Computed values

compound, space group, system, theory, remark, bulk elastic modulus [GPa], lab value
Ni2SiO4, Fd-3m, -, MS2, -, 225, "bulk modulus 214 GPa (spinel, powder, static compression XRD)"
GdPdBi, F-43m, -, rev-vdW-DF2, -, 80, -
brucite MgO2H2, -, -, vdW-DF2, -, 43, "bulk modulus 39.6 GPa (brucite (CdI2-type, trigonal), 300 K, synchrotron powder X-ray diffraction under pressure)"
beta-Mo2N, -, on the r2SCAN structure, RPA, -, 304, Mo2N (phase not stated): bulk modulus 301 GPa
fcc Ca, Fm-3m, -, HSEsol, -, 17, bulk modulus 17.2 GPa
orthorhombic W3Al2O12, -, -, "PBE, Reuss's bound, as under hydrostatic pressure", -, 61, -
rutile-type NiF2, -, -, revPBE+D3, D3 may have made this false, 107, "bulk modulus 120.71 GPa (rutile, 300 K, adiabatic, Hill average from single-crystal elastic constants, ultrasonic pulse)"
CaSnO3, Pnma, -, HSE06 hybrid DFT, -, 167, bulk modulus 163 GPa
lanthanum iron antimonide LaFe4Sb12, "Im-3, cubic", -, optB88-vdW, -, 86, "bulk modulus 89 GPa (skutterudite, 298 K, 99% dense)"
FeCaSi2O6, "C2/c, monoclinic", -, "revPBE, Reuss's bound, as under hydrostatic pressure", -, 84, "bulk modulus 119 GPa (hedenbergite, K' assumed 4, DAC powder XRD)"
hauerite (MnS2), Pa-3, -, r2SCAN meta-GGA, -, 66, "bulk modulus 76 GPa (hauerite, powder, isothermal, static compression)"
half-Heusler CoHfSb, "F-43m, cubic", -, r2SCAN+D4, -, 156, -
monazite-type CePO4, -, -, HSEsol, -, 124, bulk modulus 121 GPa (polycrystal)
δ-MoN, P63mc, -, rev-vdW-DF2, -, 349, "bulk modulus 335 GPa (hexagonal delta, powder, synchrotron XRD in diamond-anvil cell)"
A15 Cr3Si, -, -, revTPSS, -, 270, -
zinc-blende GaP, F-43m, -, r2SCAN+D3, -, 90, bulk modulus 88.7 GPa
galenobismutite (Bi2PbS4), -, -, "RPBE, Reuss's bound, as under hydrostatic pressure", it relaxed far from the starting structure, 15, "bulk modulus 43.9 GPa (galenobismutite, single crystal, single-crystal X-ray diffraction)"
Yb2Ti2O7, Fd-3m, -, BLYP, -, 164, bulk modulus 219 GPa (high-pressure X-ray diffraction)
CaF2, Fm-3m, -, DFT (PBE), -, 78, bulk modulus 86 GPa (from measured single-crystal elastic constants)
platinum arsenide PtAs2, "Pa-3, cubic", -, vdW-DF3-opt2, -, 142, "bulk modulus 224 GPa (cubic pyrite, powder, synchrotron X-ray diffraction in diamond anvil cell)"
Na3Li(SO4)2·6H2O, "R3c, rhombohedral", -, RPBE, -, 22, -
chalcopyrite GaCuS2, -, -, r2SCAN meta-GGA, -, 86, bulk modulus 97 GPa
Mg2Pb, Fm-3m, -, OFR2, -, 41, bulk modulus 38.6 GPa (Voigt average from measured stiffnesses)
Ca(OH)2, P-3m1, -, optB86b-vdW, -, 39, "bulk modulus 39.6 GPa (trigonal portlandite (brucite group), single crystal, Brillouin spectroscopy)"